DFT results

[DFT-r2SCAN] ordered Ta0.25Nb0.75Rh3 [Im-3m]: DOS within ~0.4 eV of EF = 0.580 states/eV per atom, enthalpy of mixing ΔH_mix from the Pm-3m end members TaRh3 and NbRh3 = 0.509 meV atom⁻¹
[HSE06+D3(BJ)] Fe3GeTe2 [P6_3/mmc]: DOS within ~0.4 eV of EF = 0.289 states/eV per atom, near-EF spin polarization = -9.52 %, largest atomic spin magnetic moment = 3.165 μB [experiment: ordered moment = 1.625 μB (for Fe, saturation moment per Fe at 0 K)]
[HISS] PdIn [Pm-3m], Ca substituting for In, 1 in 16: DOS within ~0.4 eV of EF = 0.269 states/eV per atom
[DFT (LDA)] MgWRh2 [P4/mmm], Ta(W), site fraction 1/8: DOS within ~0.4 eV of EF = 0.583 states/eV per atom
[DFT (LDA)] IrRu4Ni3 [P2/m]: DOS within ~0.4 eV of EF = 1.344 states/eV per atom
[DFT-HSE06] A15 Ti3Au, Ni(Ti), site fraction 1/24: DOS within ~0.4 eV of EF = 0.583 states/eV per atom
[DFT-PBEsol] VCoPt14 [P4/mmm], neutral Pt vacancy (site 2 of 5), 32-atom cell: DOS within ~0.4 eV of EF = 1.252 states/eV per atom, near-EF spin polarization = -4.91 %, largest atomic spin magnetic moment = 2.041 μB
[DFT (LDA)] BaMg2 [P63/mmc]: DOS within ~0.4 eV of EF = 0.863 states/eV per atom